First-principles data

YCoIr₄ (Cmmm), P = 10 GPa
functional: GGA-PBEsol
unit-cell edge length a: 5.216 Å
lattice parameter b: 8.514 Å
c lattice constant: 4.178 Å
calculated density: 16.41 g cm⁻³
⟨d_NN⟩: 2.541 Å

RbK₂CoF₅ (P4/mbm)
functional: PBE+U
unit-cell edge length a: 7.302 Å
c lattice constant: 6.310 Å

FeCoPd6 (P4/mmm)
functional: GGA-PBEsol
unit-cell edge length a: 3.811 Å
c lattice constant: 7.635 Å
calculated density: 11.28 g cm⁻³
⟨d_NN⟩: 2.695 Å
minimum first-shell distance around Co: 2.694 Å
longest Co bond length in the first coordination shell: 2.695 Å

CdSc2SnO6 (R3), -0.5% uniaxial strain along [0001]
functional: r²SCAN
unit-cell edge length a: 5.441 Å
c lattice constant: 14.49 Å
calculated density: 5.593 g cm⁻³
⟨d_NN⟩: 2.074 Å
minimum first-shell distance around Sc: 2.057 Å
longest Sc bond length in the first coordination shell: 2.212 Å

C₁₀H₄N₂S₂ (P-1), P = 4 GPa
functional: r2SCAN+D3(BJ)
unit-cell edge length a: 3.457 Å
lattice parameter b: 7.155 Å
c lattice constant: 7.667 Å
calculated density: 1.918 g cm⁻³
⟨d_NN⟩: 1.234 Å
minimum first-shell distance around H: 1.077 Å

BeCdZnSe3 (Imm2)
functional: HSE
unit-cell edge length a: 3.950 Å
lattice parameter b: 3.952 Å
c lattice constant: 17.44 Å
calculated density: 5.169 g cm⁻³
⟨d_NN⟩: 2.402 Å
minimum first-shell distance around Be: 2.294 Å

KNaAl₂Ge₂ (P4mm), P = 2 GPa
functional: GGA-PBEsol
unit-cell edge length a: 4.168 Å
c lattice constant: 7.610 Å
calculated density: 3.282 g cm⁻³
⟨d_NN⟩: 2.786 Å
minimum first-shell distance around Al: 2.598 Å
longest Al bond length in the first coordination shell: 2.602 Å

C₁₄H₁₂N₂O₄ (P-1), P = 6 GPa
functional: r2SCAN+D3(BJ)
unit-cell edge length a: 3.457 Å
lattice parameter b: 8.266 Å
c lattice constant: 9.114 Å
calculated density: 1.934 g cm⁻³
⟨d_NN⟩: 1.131 Å
minimum first-shell distance around H: 1.074 Å
lab value: C14H12N2O4 (P-1): a = 3.875, b = 8.906, c = 10.016 Å (on the paper's own axes)

AgTaO3 (C2/m)
functional: r²SCAN
unit-cell edge length a: 10.36 Å
lattice parameter b: 3.794 Å
c lattice constant: 6.899 Å
calculated density: 8.410 g cm⁻³
⟨d_NN⟩: 1.983 Å
conventional unit cell angle β: 101.0 degrees
lab value: AgTaO3 (perovskite type): density 9.244 g/cm³ (X-ray cell volume)

TiRu₇ (Fm-3m)
functional: r²SCAN
unit-cell edge length a: 7.615 Å
calculated density: 11.36 g cm⁻³
⟨d_NN⟩: 2.692 Å

WO₃ (tungstic oxide) (P2₁/c)
functional: GGA-PBEsol
unit-cell edge length a: 5.344 Å
lattice parameter b: 5.302 Å
c lattice constant: 7.707 Å
calculated density: 7.053 g cm⁻³
⟨d_NN⟩: 1.810 Å
conventional unit cell angle β: 90.63 degrees
lab value: WO3 (triclinic, P-1): density 7.16 g/cm³

C₄H₆Cl₁₀Ge₄ (P-1), [010] axis strained uniaxially by -0.5%
functional: HSE06+D3
unit-cell edge length a: 6.396 Å
lattice parameter b: 8.512 Å
c lattice constant: 9.358 Å
calculated density: 2.348 g cm⁻³
⟨d_NN⟩: 1.669 Å
minimum first-shell distance around C: 1.093 Å

SnBiSe₃ (R-3), -0.8% (0001) biaxial strain
functional: HSE06+D3
unit-cell edge length a: 6.968 Å
c lattice constant: 21.15 Å
calculated density: 6.327 g cm⁻³
⟨d_NN⟩: 2.624 Å
minimum first-shell distance around Bi: 2.947 Å
longest Bi bond length in the first coordination shell: 2.995 Å

CuGeSiP₃ (Cm), -0.75% (100) biaxial strain
functional: r²SCAN
unit-cell edge length a: 6.522 Å
lattice parameter b: 11.13 Å
c lattice constant: 6.411 Å
calculated density: 3.894 g cm⁻³
⟨d_NN⟩: 2.236 Å
minimum first-shell distance around Ge: 2.264 Å

TiBr₂Cl (Amm2), +0.5% (100) biaxial strain
functional: HSE06+D3
unit-cell edge length a: 5.876 Å
lattice parameter b: 11.50 Å
c lattice constant: 6.789 Å
calculated density: 3.520 g cm⁻³
⟨d_NN⟩: 2.465 Å
minimum first-shell distance around Br: 2.504 Å

hexagonal yttrium disilicide, [0001] axis strained uniaxially by -1%
functional: r²SCAN
unit-cell edge length a: 4.088 Å
c lattice constant: 3.942 Å
calculated density: 4.223 g cm⁻³
⟨d_NN⟩: 2.598 Å
minimum first-shell distance around Y: 3.075 Å
longest Y bond length in the first coordination shell: 3.075 Å
lab value: unstrained YSi2 (P6/mmm): a = 3.83, c = 4.14 Å (diffraction); unstrained YSi2 (hexagonal, P6/mmm): density 4.265 g/cm³ (X-ray)

InBiS2 (C2/m), at 1.5 GPa
functional: GGA-PBEsol
unit-cell edge length a: 16.88 Å
lattice parameter b: 3.690 Å
c lattice constant: 6.370 Å
calculated density: 6.546 g cm⁻³
⟨d_NN⟩: 2.610 Å
minimum first-shell distance around S: 2.568 Å

MoWGe2Si2 (C2/m), at 2.5 GPa
functional: r²SCAN
unit-cell edge length a: 8.590 Å
lattice parameter b: 3.255 Å
c lattice constant: 6.510 Å
calculated density: 9.477 g cm⁻³
⟨d_NN⟩: 2.620 Å
average Mo-site bond length (10 nearest neighbors): 2.662 Å

PbSnO₃ (lead metastannate) (R-3)
functional: r²SCAN
unit-cell edge length a: 5.448 Å
c lattice constant: 20.05 Å
calculated density: 7.227 g cm⁻³
⟨d_NN⟩: 2.112 Å
minimum first-shell distance around Pb: 2.269 Å
longest Pb bond length in the first coordination shell: 2.269 Å
lab value: PbSnO3 (phase not stated): density 8.1 g/cm³

Mo₃VS₈ (P-6m2), +1.5% (0001) biaxial strain
functional: rev-vdW-DF2
unit-cell edge length a: 3.214 Å
c lattice constant: 24.24 Å
calculated density: 4.560 g cm⁻³
⟨d_NN⟩: 2.406 Å
minimum first-shell distance around S: 2.366 Å
longest S bond length in the first coordination shell: 2.420 Å

LuNi₅ (P6/mmm), [0001] axis strained uniaxially by +1%
functional: GGA-PBEsol
unit-cell edge length a: 4.748 Å
c lattice constant: 3.935 Å
calculated density: 10.12 g cm⁻³
⟨d_NN⟩: 2.443 Å
minimum first-shell distance around Lu: 2.741 Å
longest Lu bond length in the first coordination shell: 3.083 Å
lab value: unstrained LuNi5 (P6/mmm): a = 4.832 Å

Cu₂ZnSiSSe₃ (Cm), Cm site ordering, fraction of unlike pairs = 67%
functional: HSE
unit-cell edge length a: 7.694 Å
lattice parameter b: 7.756 Å
c lattice constant: 6.707 Å
calculated density: 4.934 g cm⁻³
⟨d_NN⟩: 2.271 Å

SrCa5Pt3Li3 (Cm)
functional: r²SCAN
unit-cell edge length a: 7.406 Å
lattice parameter b: 12.84 Å
c lattice constant: 7.602 Å
calculated density: 4.347 g cm⁻³
⟨d_NN⟩: 2.766 Å
conventional unit cell angle β: 109.1 degrees

Sb₃S₃O₂ (I4/mmm), -3% (001) biaxial strain
functional: r2SCAN+D3(BJ)
unit-cell edge length a: 3.705 Å
c lattice constant: 42.05 Å
calculated density: 5.679 g cm⁻³
⟨d_NN⟩: 2.307 Å
minimum first-shell distance around Sb: 2.236 Å
longest Sb bond length in the first coordination shell: 2.643 Å

LaCrC₂ (Amm2)
functional: GGA-PBEsol
unit-cell edge length a: 4.084 Å
lattice parameter b: 4.649 Å
c lattice constant: 5.954 Å
calculated density: 6.313 g cm⁻³
⟨d_NN⟩: 1.875 Å
minimum first-shell distance around C: 1.440 Å

InGa6Sb7 (R3)
functional: HSE
unit-cell edge length a: 11.59 Å
c lattice constant: 10.73 Å
calculated density: 5.528 g cm⁻³
⟨d_NN⟩: 2.667 Å

Bi3SbTe6 (R-3m)
functional: r2SCAN+rVV10
unit-cell edge length a: 4.370 Å
c lattice constant: 125.4 Å
calculated density: 7.274 g cm⁻³
⟨d_NN⟩: 3.085 Å
minimum first-shell distance around Bi: 3.060 Å
longest Bi bond length in the first coordination shell: 3.256 Å

Hg₄SSeTe₂ (I-4)
functional: r²SCAN
unit-cell edge length a: 6.322 Å
c lattice constant: 12.62 Å
calculated density: 7.695 g cm⁻³
⟨d_NN⟩: 2.667 Å
minimum first-shell distance around Hg: 2.595 Å
longest Hg bond length in the first coordination shell: 2.840 Å

Hf₃CdC₂ (P6₃/mmc), +1.6% (11-20) biaxial strain
functional: r²SCAN
unit-cell edge length a: 3.323 Å
c lattice constant: 20.59 Å
calculated density: 11.47 g cm⁻³
⟨d_NN⟩: 2.412 Å
minimum first-shell distance around Hf: 2.226 Å
longest Hf bond length in the first coordination shell: 2.384 Å

BaCaPb (Pnma), P = 4 GPa
functional: r²SCAN
unit-cell edge length a: 8.596 Å
lattice parameter b: 5.205 Å
c lattice constant: 9.317 Å
calculated density: 6.128 g cm⁻³
⟨d_NN⟩: 3.276 Å
minimum first-shell distance around Ba: 3.497 Å

MgZrCo₂ (Fm-3m)
functional: r²SCAN
unit-cell edge length a: 6.122 Å
calculated density: 6.755 g cm⁻³
⟨d_NN⟩: 2.651 Å
minimum first-shell distance around Co: 2.651 Å
longest Co bond length in the first coordination shell: 2.651 Å

CaPb₄Te₂Se₃ (Cm)
functional: HSE
unit-cell edge length a: 14.04 Å
lattice parameter b: 6.306 Å
c lattice constant: 9.915 Å
calculated density: 7.272 g cm⁻³
⟨d_NN⟩: 3.043 Å
conventional unit cell angle β: 134.9 degrees